Calculated properties

Hf4ZrSe10 (C2/m), sheet, 1 layer; HSE06+D3; calculated Eg^dir: 1.974 eV
ScAlN2(110) (P4/nmm), 10.8 Å film; HSEsol; calculated Eg^dir: 1.851 eV
CoSeBr (C2/m), atomically thin sheet, 2 layers; HISS; calculated Eg^dir: 2.550 eV; orientationally averaged effective hole mass (harmonic average): 1.900 m_e
beryllium diphosphide (P41212); HSEsol; calculated Eg^dir: 2.114 eV
Ag3AuSe2 (R32), (10-10) surface, 4.2 Å film; HSE06 hybrid DFT; calculated Eg^dir: 2.219 eV; vs experimental value: bulk Ag3AuSe2 (I4132): band gap = 0.9 eV (powder, diffuse reflectance)
Sr2Zn3O5, (010)-oriented film, about 8 Å thick (on the ordered crystal's own axes), with Hg for the outermost Zn; sX-LDA; calculated Eg^dir: 2.014 eV
tungsten(IV) telluride (P-6m2), atomically thin sheet, 2 layers; LDA+SOC; calculated Eg^dir: 0.768 eV
InGa2As2Sb (I-4m2); HSE12; calculated Eg^dir: 0.667 eV; orientationally averaged effective hole mass (harmonic average): 0.098 m_e